* orthorhombic SrPdPt₂O₆ (Cmmm), (100) biaxial strain, ε = +3%: HSE06 energy relative to the unstrained structure 23.22 meV atom⁻¹, half-trace of the in-plane stress tensor (compression negative) 9.906 GPa
* brookite TiO2 (Pbca), +1.6% uniaxial strain along [001]: GFN1-xTB (tight binding) cell volume per atom 10 A^3/atom; vs observed: unstrained TiO2 (Pbca): volume 10.72 Å³/atom (diffraction)
* InCu2Sn4 (R-3m), -2% biaxial strain in the (11-20) plane: PET-OMAD-S (machine-learned potential) energy relative to the unstrained structure 3.847 meV atom⁻¹, half-trace of the in-plane stress tensor (compression negative) -1.329 GPa
* trigonal HfZrSe₂Te₂ (P3m1): r²SCAN+rVV10 lattice parameter along the a axis 3.877 Å, c 13.01 Å, ρ 6.697 g/cm³, nearest-neighbor distance averaged over all atoms 2.751 Å
* cubic Ba₂ScFeO₆ (Fm3̄m): LC-ωPBE (remark: not the ground state) cell volume per atom 12 A^3/atom
* TlIn4Br3I2 (C2/m): r²SCAN+SOC (remark: doubtful: it includes the strain energy of another functional's geometry) E_f -0.8 eV/atom
* tetragonal CsCuC₂ (P4₂/mmc), uniaxially strained by +1.5% along [110]: MS-B86bl cell volume per atom 30 A^3/atom
* rhombohedral BeMg₃S₃Se (R3m): PET-OMat-S (machine-learned potential) bulk modulus B 56 GPa
* rhombohedral Ra₂LaSbO₆ (R3̄): DD-r²SCANH calculated band-gap energy 6.8 eV
* CuIn3As2S2 (P-4m2): HSE06 E_f -0.5 eV/atom
* La2ScInN4 (P4/mmm): PET-MAD-S 1.6 (machine-learned potential) lowest optical phonon frequency at Γ (imaginary shown as negative) -310.3 cm-1
* tetragonal TiCu₂ (P4/nmm): r²SCAN+rVV10 E_f -0.1 eV/atom
* rhombohedral CoNi (R3̄m): PBEsol total magnetic moment per atom 1.1 Bohr magnetons per atom; vs observed: CoNi (Fm-3m): saturation moment per atom 1.2 μB (extrapolated to 0 K and infinite field, magnetic induction)
* Cu2AlBSe4 (I-4), +1.5% uniaxial strain along [001]: PET-MAD-S 1.6 (machine-learned potential) (remark: without LO-TO splitting) highest optical phonon frequency at Γ 523 cm-1
* monoclinic NiC₂N₂SeS (Cm), uniaxially strained by +3% along [010]: PBEsol+DMFT max. long-lived d moment (PM state) 1.759 μ_B, largest instantaneous d-shell magnetic moment 1.842 μ_B
* NiAg2Si (I4/mmm): MACE-MPA-0 (machine-learned potential) E_f 0.2 eV/atom
* monoclinic Ba₂YAg₅S₆ (C2/m), (010) biaxial strain, ε = +0.5%: PBEsol energy relative to the unstrained structure 0.386 meV atom⁻¹, half-trace of the in-plane stress tensor (compression negative) 0.556 GPa
* orthorhombic Si₄C₃Ge (Pmm2), (001) biaxial strain, ε = +2%: HSE06 lowest optical phonon frequency at Γ (imaginary shown as negative) 139.4 cm-1
* tetragonal ordered Sn₀.₂₅Si₀.₇₅ (P4̄m2), uniaxially strained by +1.5% along [100]: GFN1-xTB (tight binding) cell volume per atom 24 A^3/atom
* orthorhombic BaAg₂GeS₄ (I222): WC calculated band-gap energy 0.5 eV; vs observed: BaAg2GeS4 (tetragonal, I-42m): band gap 2.12 eV
* hexagonal SrCu₃Si₂ (P6/mmm): r2SCAN ρ_0λ along c 9.846 10⁻¹⁶ Ω m²
* orthorhombic W₂Mo (Cmcm): PBEsol cell volume per atom 16 A^3/atom
* MgIn2SnO6 (R3), -0.5% uniaxial strain along [1-100]: PBEsol cell volume per atom 12 A^3/atom
* CaBeSe2 (I-42d): r²SCANh calculated minimum direct band gap 3.523 eV